Computed values

Within r2SCAN meta-GGA, InCdAlO₄ (space group #160) (external pressure of 7.5 GPa) is found to have a volume of 11.7 Å³/atom. Within DFT-LDA, InGaSe2 (space group P3m1) is found to have a volume of 25.5 Å³/atom. Within MACE-MPA-0 (machine-learned potential), TiTaC (space group #164) is found to have a volume of 13.4 Å³/atom. 4H-SiC (space group #186) (+2% strain applied along the [11-20] axis) was studied in DFT (PBEsol), where its volume equals 10.5 Å³/atom. In experiments on unstrained SiC (R3m), the volume is 10.33 Å³/atom (diffraction).